According to SevenNet-l3i5 (machine-learned potential), CaTiSeO6 [P312] (on the lattice of CaGeSeO6) has a compression modulus of 114 GPa.
At the optPBE-vdW level, Yb2FeH6 [Fm-3m] shows an average electron effective mass of 1.05 m₀.
According to SCAN, AlB₆N₇ [R3] (remark: doubtful: it includes the strain energy of another functional's geometry) has a ΔEf of -1.3 eV atom⁻¹.
According to HSE06+D3, CuNCO [P2₁/m] ((001) biaxial strain, ε = +1.5%) has a calculated energy band gap of 4.5 eV.
At the r2SCAN level, TiMnPdCd [Pmmm] ((010) biaxial strain, ε = +0.75%) (remark: doubtful) shows an electronic density of states near the Fermi level (within about 0.2 eV) of 0.686 states/eV per atom, an average Fermi velocity of 3.639 10⁵ m/s, a spin polarization near the Fermi level of -22.87 % and a highest spin moment of any atom of 3.250 Bohr magnetons.
According to PBEsol, ordered Si₀.₅Ge₁.₅N₂O [P1] ((001) biaxial strain, ε = +3%) has a mean in-plane normal stress in the tension-positive convention of 6.601 GPa.
At the OFR2 level, TiTaPt₂AlCu₃ [Pmm2] ((001) biaxial strain, ε = -3%) shows an electronic density of states near the Fermi level (within about 0.2 eV) of 0.627 states/eV per atom.
According to r2SCAN, SrCoSn₂Ge [I4mm] has a volumetric mass density of 6.772 g/cm³, an avg. NN distance rNN of 2.569 Å, a unit-cell edge length a of 4.590 Å, a unit-cell parameter c of 10.63 Å and an average Co-site bond length (5 nearest neighbors) of 2.471 Å.
At the LDA level, Sn₂SBr₂ [R-3m] shows a volume per atom of 28 Å^3/atom.
According to PET-OMat-S (machine-learned potential), NiPd₃InBi [P3m1] (remark: without LO-TO splitting) has a top zone-centre optical mode of 171 cm-1.
According to rev-vdW-DF2, Zn₂SO₄ [P2/c] has a hole effective mass (harmonic mean over directions) of 0.663 m₀.
According to PET-OMat-S (machine-learned potential), RhCo₃P [Pm-3m] has a lowest zone-center optical phonon frequency (negative if imaginary) of -195.6 cm-1.
According to CHGNet 0.3.0 (machine-learned potential), NiAs-type AlAs ((0001) biaxial strain, ε = +2%) has a strain energy per atom of 2.278 meV/atom and a mean in-plane normal stress in the tension-positive convention of 0.706 GPa.
According to PBEsol, ordered CaSe₀.₂₅Te₀.₇₅ [Cmmm] has a calculated energy band gap of 1.3 eV.
At the HSE06 level, TiNb₄C₄ [I4/m] (+1% axial strain in the [110] direction) shows a calculated energy band gap of 0.0 eV.
At the PBEsol level, ZnS [P6₃mc] (+2.25% axial strain in the [1-100] direction) shows an average electron effective mass of 0.17 m₀. As measured, unstrained ZnS (phase not stated) has an electron mass of 0.28 m_e (at Γ).
According to PET-OMat-S (machine-learned potential), Fe₃PtPd₄ [Pmmm] has a lowest zone-center optical phonon frequency (negative if imaginary) of 55.96 cm-1.
At the PET-OMAD-S (machine-learned potential) level, Au₂CuSn₄ [C2/m] (under 1 GPa) shows a volume per atom of 22 Å^3/atom.
At the r2SCAN level, MgB₂GeO₆ [R-3] shows a ΔEf of -2.5 eV atom⁻¹.
According to SevenNet-0 (machine-learned potential), Cd₅ZnSSe₅ [P3m1] has a compression modulus of 46 GPa.
At the LDA level, Ca₂MgAuN [P4/mmm] shows an electronic density of states near the Fermi level (within about 0.2 eV) of 0.521 states/eV per atom, an arithmetic mean of the Voigt and Reuss shear moduli of 43.02 GPa, a VRH Young's modulus of 108.5 GPa, an elastic stiffness c11 of 148.6 GPa, an elastic stiffness c12 of 30.87 GPa and an elastic stiffness c13 of 45.67 GPa.
At the r2SCAN+rVV10 level, MnCo₂Al [Pm-3m] (remark: doubtful: it includes the strain energy of another functional's geometry) shows a ΔEf of -0.3 eV atom⁻¹. When MnCo2Al (alloy, Pm-3m) is measured, the formation enthalpy is -110.4 kJ/mol (298 K, high-temperature direct synthesis calorimetry).
According to PBEsol, BeZnGe2N4 [Aem2] (remark: doubtful: it relaxed to a cell whose proportions differ from the given one's by over 8%) has a volume per atom of 10 Å^3/atom.
According to LDA, In₅GaNAs₅ [Cm] (under 2 GPa) has a calculated energy band gap of 0.0 eV.
According to PET-OMAD-S (machine-learned potential), CoIrPt₄Al₈ [C2/m] ((010) biaxial strain, ε = -1.6%) has a volume per atom of 14 Å^3/atom.
According to PBEsol, spinel NiIn₂O₄ (ferromagnetic) has an electronic density of states near the Fermi level (within about 0.4 eV) of 0.448 states/eV per atom, a spin polarization near the Fermi level of -98.99 % and a highest spin moment of any atom of 1.556 Bohr magnetons.
According to HISS, Hf₄Zr₂CoBi₂ [Amm2] has a volume per atom of 21 Å^3/atom.
According to r2SCAN, FeCo [Pnma] (using the TiCo cell parameters) has a magnetic moment of 2.4 μ_B/atom. Experiment gives unstrained FeCo (Pm-3m) a saturation moment per atom of 2.4 μB (nearly complete atomic order).
According to PBEsol, Y₈C₂BiP₃ [Amm2] has a volume per atom of 23 Å^3/atom.
At the DD-RSH-CAM level, AgAlS2 [P3m1] (+3% shear strain between [1-100] and [0001]) shows a calculated minimum vertical band gap of 3.043 eV. Experimentally, unstrained AgAlS2 (I-42d) has a band gap of 3.13 eV (single crystal, room-temperature gap).
At the HSE06 level, ordered Mg₀.₅Zn₀.₅Te₀.₂₅S₀.₇₅ [Cm] shows a calculated energy band gap of 2.5 eV.
At the r2SCAN level, GeSe₂ [I-42d] (under 2 GPa) shows an average electron effective mass of 0.50 m₀.